DFT results

At the PET-OMat-S+D3(BJ) (machine-learned potential) level, rhombohedral Sc2SbAsO6 [R3m] (remark: without LO-TO splitting) shows a highest optical phonon frequency at Γ of 741 cm⁻¹.

As measured, unstrained Si (diamond, Fd-3m) has a highest zone-centre phonon of 519.5 cm⁻¹ (Raman). At the PBEsol level, Si-III ([111] axis strained uniaxially by +1.2%) (remark: without LO-TO splitting) shows a highest optical phonon frequency at Γ of 451 cm⁻¹.

According to PET-MAD-S 1.6 (machine-learned potential), monoclinic WV2C3 [Cm] (remark: without LO-TO splitting) has a highest optical phonon frequency at Γ of 696 cm⁻¹.

According to PBEsol, BeHg3SeTe3 [R3m] (remark: without LO-TO splitting) has a highest optical phonon frequency at Γ of 458 cm⁻¹.

At the MACE-MPA-0 (machine-learned potential) level, hexagonal Fe3PbSn2 [P6/mmm] (remark: not the ground state; without LO-TO splitting) shows a highest optical phonon frequency at Γ of 205 cm⁻¹.

At the PBEsol level, tetragonal Sc4SiSe3 [I4/mmm] ([100] axis strained uniaxially by +2%) (remark: without LO-TO splitting) shows a highest optical phonon frequency at Γ of 362 cm⁻¹.

At the HSE06 level, triclinic Ti5Cr [P-1] (remark: without LO-TO splitting) shows a highest optical phonon frequency at Γ of 290 cm⁻¹.

According to PBEsol, Al3PAs2 [P3m1] (at 3 GPa) (remark: without LO-TO splitting) has a highest optical phonon frequency at Γ of 444 cm⁻¹.

According to r2SCAN, monoclinic Mg4SeTe3 [Pm] (remark: without LO-TO splitting) has a highest optical phonon frequency at Γ of 285 cm⁻¹.

At the PET-OMat-S (machine-learned potential) level, tetragonal Ca2RhCuN [P4/mmm] (remark: without LO-TO splitting) shows a highest optical phonon frequency at Γ of 782 cm⁻¹.

According to r2SCAN, hexagonal PtCo2Cu3 [P-6m2] (remark: without LO-TO splitting) has a highest optical phonon frequency at Γ of 264 cm⁻¹.

At the PET-OMat-S (machine-learned potential) level, chalcopyrite GaAlN2 (-1.5% biaxial strain parallel to (001)) (remark: without LO-TO splitting) shows a highest optical phonon frequency at Γ of 716 cm⁻¹.

At the PBEsol level, HgInBr [F-43m] (remark: without LO-TO splitting) shows a highest optical phonon frequency at Γ of 73 cm⁻¹.

At the PET-OMat-S (machine-learned potential) level, rhombohedral Al7N3Sb4 [R3] (in the Ga7N3Sb4 lattice) (remark: without LO-TO splitting) shows a highest optical phonon frequency at Γ of 493 cm⁻¹.

Experiment gives YTaO4 (C2/c) at ambient pressure a highest zone-centre phonon of 825 cm⁻¹ (powder, Raman at room temperature). At the r2SCAN level, M-YTaO4 (P = 1.5 GPa) (remark: without LO-TO splitting) shows a highest optical phonon frequency at Γ of 825 cm⁻¹.

At the PBEsol level, tetragonal CaOsO4 [I41/a] (remark: without LO-TO splitting) shows a highest optical phonon frequency at Γ of 844 cm⁻¹.

At the r2SCAN level, tetragonal Au3CuCl4 [I-42m] (in the Ag3CuCl4 lattice) (remark: without LO-TO splitting) shows a highest optical phonon frequency at Γ of 229 cm⁻¹.

According to PET-OMat-S (machine-learned potential), orthorhombic Pb4S3Se [Pmmn] (in the Hg4S3Se lattice) (remark: without LO-TO splitting) has a highest optical phonon frequency at Γ of 221 cm⁻¹.

At the PBEsol level, trigonal BaMgCu2V2O8 [P-3] (remark: without LO-TO splitting) shows a highest optical phonon frequency at Γ of 835 cm⁻¹.

At the LDA level, tetragonal YZn2Ge [P4/mmm] (+2.4% equibiaxial strain in (001), other strain components zero) (remark: without LO-TO splitting) shows a highest optical phonon frequency at Γ of 218 cm⁻¹.

According to HSE06+D3(BJ), trigonal HfZrTiTe6 [P312] (remark: without LO-TO splitting) has a highest optical phonon frequency at Γ of 260 cm⁻¹.

At the BLYP level, α-TiPt ([001] axis strained uniaxially by +4.5%) (remark: without LO-TO splitting) shows a highest optical phonon frequency at Γ of 225 cm⁻¹.

At the r2SCAN level, trigonal AsNO [P32] (remark: without LO-TO splitting) shows a highest optical phonon frequency at Γ of 1017 cm⁻¹.

According to HSEsol, RaMgPH [P3m1] (-0.5% biaxial strain in the (0001) plane) (remark: without LO-TO splitting) has a highest optical phonon frequency at Γ of 1007 cm⁻¹.

When unstrained VS2 (P-3m1) is measured, the highest zone-centre phonon is 390 cm⁻¹ (powder, 5 K, far-infrared absorption in a CsI pellet). At the r²SCAN+D3(BJ) level, rhombohedral VS2 [R-3m] (-0.8% biaxial strain parallel to (0001)) (remark: without LO-TO splitting) shows a highest optical phonon frequency at Γ of 441 cm⁻¹.

According to PBEsol, trigonal ZrTa2Mo6 [P-31m] (remark: without LO-TO splitting) has a highest optical phonon frequency at Γ of 229 cm⁻¹.

At the r2SCAN level, Mg6Ga3Si2Ge [C2] (-2.4% biaxial strain in the (001) plane) (remark: without LO-TO splitting) shows a highest optical phonon frequency at Γ of 366 cm⁻¹.

According to r2SCAN, trigonal Zr2TaC3 [P-3m1] (remark: without LO-TO splitting) has a highest optical phonon frequency at Γ of 642 cm⁻¹.

At the MACE-MPA-0 (machine-learned potential) level, CaBi2O6 [P-31m] (-1% biaxial strain in the (0001) plane) (remark: without LO-TO splitting) shows a highest optical phonon frequency at Γ of 572 cm⁻¹.

According to PET-OMat-S (machine-learned potential), monoclinic CdPb3Sn2Te6 [Pm] (P = 3 GPa) (remark: without LO-TO splitting) has a highest optical phonon frequency at Γ of 133 cm⁻¹.

At the PET-MAD-S 1.6 (machine-learned potential) level, cubic Fr2KLuI6 [Fm-3m] (remark: without LO-TO splitting) shows a highest optical phonon frequency at Γ of 136 cm⁻¹.

According to PBEsol, hexagonal NbB2 (+3.6% [11-20]/[0001] shear strain) (remark: without LO-TO splitting) has a highest optical phonon frequency at Γ of 813 cm⁻¹.